When antiperovskite Mn$_3$InN (space group Pm$\bar{3}$m) is calculated with r2SCAN (remark: without LO-TO splitting), the top zone-centre optical mode is 540 1/cm.

We ran HSE06 on La$_2$CuPS$_5$ (space group Ima2) (remark: without LO-TO splitting) and found that its top zone-centre optical mode is 496 1/cm.

We ran r2SCAN on CsKPdSi2 (space group P-6m2) (remark: without LO-TO splitting) and found that its top zone-centre optical mode is 658 1/cm.

We ran r2SCAN on MoSi (space group P4/nmm) (remark: without LO-TO splitting) and found that its top zone-centre optical mode is 384 1/cm.

When Ta$_3$Cu (space group Pm$\bar{3}$n) is calculated with EAM (force field) (remark: without LO-TO splitting), the top zone-centre optical mode is 232 1/cm.

We ran MACE-MPA-0 (machine-learned potential) on ScAg$_2$GaS$_4$ (space group I$\bar{4}$) (remark: without LO-TO splitting) and found that its top zone-centre optical mode is 318 1/cm.

When Sn$_2$HfSiO$_8$ (space group C2/m) is calculated with PBEsol (remark: without LO-TO splitting), the top zone-centre optical mode is 786 1/cm.

We ran GFN1-xTB (tight binding) on InAl$_2$PAs$_2$ (space group I$\bar{4}$m2) (remark: without LO-TO splitting) and found that its top zone-centre optical mode is 396 1/cm.

When Cs2AgIrCl6 (space group P-3m1) is calculated with PET-OMAD-S (machine-learned potential) (remark: without LO-TO splitting), the top zone-centre optical mode is 314 1/cm.

We ran r2SCAN+rVV10 on Hf2SSe2Te (space group P3m1) (remark: without LO-TO splitting) and found that its top zone-centre optical mode is 296 1/cm.

We ran PBEsol on Zr2Mo2C3 (space group R-3m) (remark: without LO-TO splitting) and found that its top zone-centre optical mode is 651 1/cm.

We ran PET-OMat-S+D3(BJ) (machine-learned potential) on Sc4In3N7 (space group Immm) (remark: without LO-TO splitting) and found that its top zone-centre optical mode is 630 1/cm.

When Ta$_2$Nb$_3$V (space group R$\bar{3}$m) is calculated with PET-OMat-S (machine-learned potential) (remark: without LO-TO splitting), the top zone-centre optical mode is 360 1/cm.

When β-PbO2 (space group P42/mnm) (+1.5% biaxial strain in the (110) plane) is calculated with r2SCAN (remark: without LO-TO splitting), the top zone-centre optical mode is 616 1/cm. Experimentally, unstrained PbO2 (P42/mnm) has a highest zone-centre phonon of 653 cm⁻¹ (Raman).

We ran MACE-MPA-0 (machine-learned potential) on AlTiO3 (space group R-3, no. 148) (+1% equibiaxial strain in (0001)) (remark: without LO-TO splitting) and found that its top zone-centre optical mode is 678 1/cm.

When TaRu$_3$Ge$_2$ (space group P4/mmm) is calculated with PBEsol (remark: without LO-TO splitting), the top zone-centre optical mode is 261 1/cm.